Calculated properties

At the PBEsol level, VN (P63/mmc) (-3% biaxial strain in the (0001) plane) shows a calculated E_gap of 0.00 eV. Experiment gives unstrained VN (NaCl type, Fm-3m) a band gap of 0 eV (a metal, no gap).
According to PBEsol, rhombohedral ordered Hg₀.₅Zn₀.₅S₀.₅Te₀.₅ (R3m, No. 160) has a calculated E_gap of 0.00 eV.
According to PW91, tetragonal Ti₂CN (P4/mmm, No. 123) has a calculated E_gap of 0.00 eV.
At the r2SCAN level, tetragonal CdSnO₂ (P4mm, No. 99) (lattice parameters set to MgSnO₂ values) shows a calculated E_gap of 0.64 eV.
According to HSE06@PBE, orthorhombic Ga₂AlAs₃ (Imm2, No. 44) (+1.5% biaxial strain parallel to (001)) has a calculated E_gap of 1.45 eV.
According to HSE06, trigonal ZnSe₂ (zinc diselenide) (P3̄m1, No. 164) has a calculated E_gap of 0.00 eV.
At the rev-vdW-DF2 level, rhombohedral HfCrCN (R3m, No. 160) (lattice parameters set to HfWCN values) shows a calculated E_gap of 0.00 eV.
According to HSE06, zircon-type ScPO4 (I41/amd) (+1.5% uniaxial strain along [110], other dimensions held) has a calculated E_gap of 6.71 eV. As measured, unstrained ScPO4 (I41/amd) has a band gap of 7.2 eV.